FeI<sub>4</sub>Li in #82 was studied in HSE, where its calculated band-gap energy equals 2.5 eV.
As<sub>2</sub>Na<sub>2</sub>Th in #164 (using the Na<sub>2</sub>ThP<sub>2</sub> cell parameters) was studied in mTASK, where its calculated band-gap energy equals 2.3 eV.
Within evGW@r2SCAN, SrVNO2 in Ima2 is found to have a calculated band-gap energy of 3.9 eV.
Within HISS+SOC, Ge<sub>8</sub>SSe<sub>6</sub>Te in #65 is found to have a calculated band-gap energy of 0.3 eV.
Within r2SCAN+SOC, Ti7GaN2 in Fm-3m is found to have a calculated band-gap energy of 0.0 eV.
Within vdW-DF2, HfS<sub>2</sub> in #166 is found to have a calculated band-gap energy of 1.2 eV. When HfS2 (phase not stated) is measured, the band gap is 1.96 eV (single crystal, 298 K, indirect, E perpendicular to c, optical transmission).
AsCo<sub>4</sub>Ni<sub>4</sub>P<sub>3</sub> in #107 (under 10 GPa pressure) was studied in HSE, where its calculated band-gap energy equals 0.0 eV.
Within HSE12s, AsCu<sub>3</sub>S<sub>4</sub> in #31 is found to have a calculated band-gap energy of 1.7 eV. In the lab, AsCu3S4 (Pmn21) shows a band gap of 1.24 eV.
Within HSE, AgCuGePbS<sub>3</sub>Se in #1 is found to have a calculated band-gap energy of 2.2 eV.
Cu3ZnGa2 in P4/mmm was studied in GGA-PBEsol, where its calculated band-gap energy equals 0.0 eV.
Within r²SCAN, Sr4Se3Te in I4/mmm (on the lattice of Ba4Se3Te) is found to have a calculated band-gap energy of 2.8 eV.
Mg2Sn2P3As in C2 was studied in mBJ, where its calculated band-gap energy equals 1.9 eV.
Within vdW-DF3-opt1, Pb2Hg2Se3Te in R3m (remark: doubtful: the gap is so narrow that the bands may be crossed or inverted) is found to have a calculated band-gap energy of 0.1 eV.
Nb<sub>3</sub>W in #223 (shear strain of +2.25% between the [001] and [110] directions) was studied in HSE, where its calculated band-gap energy equals 0.0 eV.
Mg6TiNb2Pb3 in C2/m was studied in HSE, where its calculated band-gap energy equals 0.0 eV.
CoGe<sub>2</sub>Ni in #26 was studied in r2SCAN+rVV10, where its calculated band-gap energy equals 0.0 eV.
Within r2SCAN+D3(BJ)-ATM, kesterite Ag<sub>2</sub>S<sub>4</sub>SiZn is found to have a calculated band-gap energy of 2.1 eV. Experimentally, Ag2S4SiZn (monoclinic, Pc) has a band gap of 3.28 eV (direct).
SSe<sub>4</sub>Zn<sub>5</sub> in #160 was studied in DD-RSH-CAM, where its calculated band-gap energy equals 3.0 eV. Measurements on ZnS0.2Se0.8 (P63mc) find a band gap of 2.84 eV (nanostructure, UV-vis absorption edge).
CsAuF6 in R-3 was studied in HSE, where its calculated band-gap energy equals 4.5 eV.
Within BLYP, AlAs<sub>3</sub>Ga<sub>3</sub>P in #160 (under 6 GPa pressure) is found to have a calculated band-gap energy of 1.3 eV.
AlN<sub>5</sub>Sc<sub>2</sub>Y<sub>2</sub> in #160 (+2% [1-100] uniaxial strain, lateral dimensions fixed) was studied in EV93, where its calculated band-gap energy equals 0.4 eV.
Within LDA, CsLaTe<sub>3</sub>Zn in #63 is found to have a calculated band-gap energy of 1.4 eV. When it is measured, the band gap is 2.12 eV (orthorhombic, approximate).
Within LDA, SnIrF6 in R-3 is found to have a calculated band-gap energy of 0.0 eV.
GaGeInSe3 in Fmm2 was studied in HSE, where its calculated band-gap energy equals 0.0 eV.
Hg2Zn3S3Te2 in R3m was studied in HISS, where its calculated band-gap energy equals 0.3 eV.
AsBiNbTa in #7 was studied in GGA-PBEsol, where its calculated band-gap energy equals 0.0 eV.
Ag<sub>2</sub>CoS<sub>4</sub>Sn in #121 (biaxial ε<sub>∥</sub> = +1.6%, (100) plane) was studied in HSE, where its calculated band-gap energy equals 1.5 eV.
AgGaHf in #187 was studied in r²SCAN, where its calculated band-gap energy equals 0.0 eV.
Al2S2Se in C2/m was studied in rVV10, where its calculated band-gap energy equals 2.0 eV.
Within HSE, PdRuZr<sub>4</sub> in #123 is found to have a calculated band-gap energy of 0.0 eV.
La<sub>2</sub>O<sub>3</sub> in #167 was studied in WC, where its calculated band-gap energy equals 3.6 eV. Measurements on La2O3 (P-3m1) find a band gap of 6.0 eV (indirect, approximate).
Within LDA, AuO<sub>2</sub>Sr in #12 is found to have a calculated band-gap energy of 1.3 eV.